Simulation summary

hcp Tc [P6₃/mmc, no. 194] by MACE-MPA-0 (machine-learned potential) → elastic Debye temperature 384.3 K [measured: Debye temperature = 454 K (compiled low-temperature limit)]
N2 Sr1 Ti1 [P4/nmm, no. 129], at p = 20 GPa by DFT-PBEsol → hole mass (harmonic mean over directions) 0.254 m_e
SiGe7 [P3m1] by DFT (LDA) → volume 21.8 Å³ per atom
TaP [P-6m2] by PBE+rVV10L → volume 15.8 Å³ per atom
beta-cristobalite SiO₂ [I-42d, no. 122] by rigid-ion Morse (force field) (remark: doubtful) → volume 17.0 Å³ per atom [measured: SiO2 (P3121): volume = 12.62 Å³/atom (diffraction)]
LiH [Fm-3m], -3.6% biaxial strain in the (111) plane by MACE-MPA-0 (machine-learned potential) → energy relative to the unstrained cell 8.823 meV/atom, mean in-plane stress, positive in tension -5.493 GPa
wurtzite BN, +2.4% axial strain in the [1-100] direction by GFN1-xTB (tight binding) → mean electron mass 1.00 electron masses
Fe1 Li1 O8 S2 [C2/m, no. 12] by DFT-PBEsol → shortest distance from S to its first shell of neighbours 1.446 Å, longest distance from S to its first shell of neighbours 1.507 Å
C5 Hf3 Nb2 [R-3m, no. 166] by DFT (r2SCAN) → lattice constant a 3.231 Å, lattice constant c 39.64 Å, density 10.86 g/cm³, mean distance to the nearest neighbour 2.276 Å, shortest distance from C to its first shell of neighbours 2.261 Å, longest distance from C to its first shell of neighbours 2.307 Å
Cl1 Li1 P1 Y1 [R3m, no. 160], (0001)-plane biaxial strain: +2.25% by DFT (LDA) → mean electron mass 0.82 electron masses
PtCo11 [Pmm2], at 10 GPa by DFT (LDA) → net moment 1.41 μB per atom
ordered Ga₀.₄Al₀.₆P₀.₆As₀.₄ [Cm, no. 8] by SevenNet-0 (machine-learned potential) → bulk modulus 79 GPa
ordered In₁.₅Al₀.₅O₃ [R3, no. 146] by DFT-PBE → lattice constant a 5.392 Å, lattice constant c 14.26 Å, density 6.485 g/cm³, mean distance to the nearest neighbour 2.017 Å, shortest distance from In to its first shell of neighbours 2.131 Å, longest distance from In to its first shell of neighbours 2.309 Å
Nb3 Se2 Te6 W1 [P3m1, no. 156] by rVV10 (remark: doubtful) → density of states within about 0.4 eV of the Fermi level 0.657 states/eV per atom
4H-GaSe by r²SCAN+rVV10 → volume 24.6 Å³ per atom [measured: volume = 24.41 Å³/atom (diffraction)]
C1 Na2 Se1 Zn2 [P4mm, no. 99], -1.5% axial strain in the [110] direction by PET-OMat-S (machine-learned potential) → energy relative to the unstrained cell 1.096 meV/atom, uniaxial stress, positive in tension -1.254 GPa
ordered Ba₀.₅Sr₀.₅Si₂ [P2/m, no. 10], (010) biaxial strain, ε∥ = +1.5%, ε⊥ = 0 by PET-MAD-S 1.6 (machine-learned potential) → energy relative to the unstrained cell 3.859 meV/atom, mean in-plane stress, positive in tension 1.639 GPa
TaNb [Pm-3m] by DFT-PBE → energy of formation 0.00 eV per atom
ordered Ge₀.₅Si₀.₅AsCl [C2, no. 5], (001)-plane biaxial strain: +2.25% by HSE06@PBE → theoretical smallest direct gap 1.792 eV
hexagonal close-packed Os, at p = 7.5 GPa by DFT-PBE → volume 13.9 Å³ per atom [measured: Os (P63/mmc) at ambient pressure: volume = 13.99 Å³/atom (diffraction)]
Mg1 Pb1 Se1 Te1 [R3m, no. 160] by DFT-PBE → theoretical smallest direct gap 0.943 eV
Fe2PtPdNi8 [Pm] by DFT-PBE → lattice constant a 5.142 Å, lattice constant b 3.601 Å, lattice constant c 8.106 Å, density 10.26 g/cm³, mean distance to the nearest neighbour 2.476 Å, β of the conventional cell 107.8 °
ordered MoTe₁.₅S₀.₅, 2D form, biaxial in-plane strain ε = +4.8% by DFT-PBEsol → energy relative to the unstrained cell 52.49 meV/atom, mean in-plane stress, positive in tension 4.886 N/m
Be1 Br1 Cl1 [Ima2, no. 46], +1% axial strain in the [001] direction by PBE+D3(BJ) → theoretical smallest direct gap 5.824 eV
Cl4 I4 Sb1 V1 [Pmmm, no. 47], applied [100]–[001] shear of +4.5% by r²SCAN+rVV10 → net moment 0.10 μB per atom
Cl8 Hf3 Na2 [R3m, no. 160], (11-20)-plane biaxial strain: +1.5% by PBE0@PBE → theoretical band gap 1.62 eV
LiLaTiO4 [P4/nmm] by PBE+D3(BJ) → volume 12.2 Å³ per atom [measured: volume = 12.28 Å³/atom (diffraction)]
Cu3 Li1 O2 [R-3m, no. 166] by DFT-PBEsol → volume 12.4 Å³ per atom
zinc-blende CdS [F-43m] by PBE+D3 → volume 25.3 Å³ per atom [measured: volume = 24.81 Å³/atom (diffraction)]
Ge4 Ni1 Pd2 Pt1 [Pm, no. 6], (100) biaxial strain, ε∥ = +3%, ε⊥ = 0 by DFT-PBEsol → theoretical band gap 0.00 eV
Nb1 Ta5 [P2/m, no. 10] by DFT-PBEsol → lattice constant a 2.835 Å, lattice constant b 4.641 Å, lattice constant c 8.047 Å, density 15.65 g/cm³, mean distance to the nearest neighbour 2.831 Å, β of the conventional cell 90.04 °
N4 Sn3 [I-43d, no. 220] by SevenNet-0+D3(BJ) (machine-learned potential) → energy of formation 0.12 eV per atom